Experiment gives S4SnSr2 (Ama2) a volume of 26.61 Å³/atom (diffraction). S$_{4}$SnSr$_{2}$ in Ama2 was studied in r2SCAN+rVV10, where its volume equals 27 Å³/atom.